Simulation summary

Ti4Pd5Sb5 in I-4 by r²SCAN => volume 20.9 Å³ per atom
AlRhO3 in R3m by r²SCAN => volume 9.8 Å³ per atom
half-Heusler MnIrSb in F-43m by r²SCAN => volume 19.1 Å³ per atom
PoTe3O12 in R-3 by r²SCAN => volume 12.0 Å³ per atom
BiN in R3m by r²SCAN => volume 18.1 Å³ per atom
Sr4CrV3O12 in Cmmm by r2SCAN+U => volume 11.4 Å³ per atom
SrVO3 in C2221 by r²SCAN => volume 11.9 Å³ per atom [experiment: SrVO3 (Pm-3m): volume = 11.32 Å³/atom (diffraction)]
Cs4OI2 in I4/mmm by r2SCAN+rVV10 => volume 45.4 Å³ per atom